Simulation summary

formula	symmetry	theory	volume [Å³ per atom]	observed
Ge3 K1 Mn5	I4/mmm, no. 139	DFT-r2SCAN	18	-
thorium monotelluride	Fm-3m, no. 225	DFT-r2SCAN	32	ThTe (Pm-3m): volume = 28.02 Å³/atom (diffraction)
Cd1 Mg1 Se2	I-42d, no. 122	r2SCAN+rVV10	27	-
NbSi2N4	P63/mmc	DFT-r2SCAN	11	-
B4 C8 Mo3 Nb4 Ta5	Amm2, no. 38	DFT-r2SCAN	11	-
Ge2TeI2	R-3m	HSE06+D3	30	-
Ba2 C12 K3 La3 Pt4 Zn4	P3m1, no. 156	r2SCAN+rVV10	20	-
Mn2 Na1 O12 P3 V2	C2/c, no. 15	r2SCAN+U	11	-